Calculated properties

- LaNi₂Ag₃ (P6/mmm): BLYP average volume per atom 20 Å³ per atom
- LaAgAs (P6₃/mmc): PBEsol E_f -0.8 eV per atom
- ZrNb2ReS8 (P3m1), +1.6% biaxial strain in the (0001) plane: vdW-DF N(E) within ~0.4 eV of E_F 0.609 states/eV per atom
- ScAuZn₂ (Fm3̄m): PET-OMAD-S (machine-learned potential) average volume per atom 16 Å³ per atom
- B₃As₂Sb (Imm2), -1.5% uniaxial strain along [010]: PBEsol a-axis length 3.484 Å, unit-cell edge length b 10.29 Å, unit cell dimension c 4.954 Å, mass per unit volume 5.683 g/cm³, average nearest-neighbour interatomic distance 2.083 Å, minimum first-shell distance around B 2.054 Å
- Ca4O4BrCl3 (Cm): r2SCAN+D3(BJ) average volume per atom 20 Å³ per atom
- B19 TiPt (Pmma): LDA average volume per atom 15 Å³ per atom [experimental value: TiPt (Pm-3m): volume 16.26 Å³/atom (diffraction)]
- Rb4H2O2BrCl (Pm): r2SCAN+D3(BJ)-ATM computed E_gap 4.1 eV
- ZnGa₆SnN₈ (P4̄2m): PBEsol (remark: without LO-TO splitting) ω_max(Γ) 709 cm^-1
- Li2BaZrO4 (I-42m): MACE-MPA-0 (machine-learned potential) E_f -2.7 eV per atom
- TaNb₂N (C2/m): HSE06 computed E_gap 0.0 eV
- scheelite-type YVO₄: PBEsol computed E_gap 2.7 eV [experimental value: YVO4 (zircon, I41/amd): band gap 3.8 eV (single crystal, optical absorption and reflectance)]